formula; symmetry; case; theory; remark; result; observed
ordered Mg0.125Cd0.875S0.125Se0.875; P3m1, No. 156; -1% biaxial strain in the (0001) plane; DD-PBE0; -; calculated band-gap energy 1.78 eV; -
Bi3Sr6IBr2; C2/m, No. 12; -; DFT-r2SCAN; -; cell volume per atom 39.2 Å³ per atom; -
ceria (cerium(IV) oxide); -; -3% biaxial strain in the (110) plane; DFT-PBEsol; without LO-TO splitting; highest optical phonon frequency at Γ 487 1/cm; unstrained CeO2 (fluorite, Fm-3m): highest zone-centre phonon = 465 cm⁻¹
SnZr2Mg; I4/mmm, No. 139; -; DFT-HSE06; -; "near-Fermi-level density of states (DOS, window half-width ≈ 0.2 eV) 0.459 states/eV per atom; Fermi velocity averaged over the Fermi surface 5.314 10⁵ m/s; polycrystalline shear modulus in the Voigt-Reuss-Hill approximation 55.86 GPa; aggregate Young's modulus Y (VRH) 139.9 GPa; C11 141.1 GPa; C12 77.81 GPa"; -